First-principles data

r²SCAN gives Li2Cu3Zn (space group R-3m) a mean atomic volume of 13.8 Å^3/atom.
r2SCAN+rVV10 predicts that La3Ni2Cu3 (space group Cmcm) has a mean atomic volume of 20.8 Å^3/atom.
r²SCAN gives K2TiTe3O12 (space group R-3m) a mean atomic volume of 14.3 Å^3/atom.
r²SCAN predicts that Y2Hf2N3 (space group R-3m) has a mean atomic volume of 15.0 Å^3/atom.
r2SCAN+rVV10 gives AlC3NS2Cl5 (space group P-1) a mean atomic volume of 21.6 Å^3/atom. Experimentally, AlC3NS2Cl5 (P-1) has a volume of 22.63 Å³/atom (293 K, diffraction).
HSE06 gives Ba2ErBiO6 (space group C2/m) a mean atomic volume of 15.5 Å^3/atom.
r2SCAN+rVV10 gives SrV4O10 (space group P-1) a mean atomic volume of 12.6 Å^3/atom.
r²SCAN predicts that tetragonal lutetium lithium fluoride has a mean atomic volume of 11.4 Å^3/atom.
r²SCAN gives α-NbPt3 a mean atomic volume of 15.7 Å^3/atom. Measurements on NbPt3 (P21/m) find a volume of 15.35 Å³/atom (diffraction).
r2SCAN+rVV10 predicts that CdPbSbAs (space group Cc) has a mean atomic volume of 32.6 Å^3/atom.
r²SCAN gives Ti2ReRu (space group P4/mmm) a mean atomic volume of 14.7 Å^3/atom.
r²SCAN predicts that BaTm2Se4 (space group Pnma) has a mean atomic volume of 28.2 Å^3/atom. Experiment gives it a volume of 27.75 Å³/atom (110 K, diffraction).
r²SCAN gives Tl2Cu2SnTe4 (space group Fmm2) a mean atomic volume of 29.2 Å^3/atom.
r²SCAN predicts that La3SiCl3 (space group I4132) has a mean atomic volume of 30.7 Å^3/atom.
r2SCAN+rVV10 gives Sc2AsTe (space group R-3m) a mean atomic volume of 22.7 Å^3/atom.
LDA predicts that Mo3Al2C (space group P4132) has a mean atomic volume of 13.0 Å^3/atom.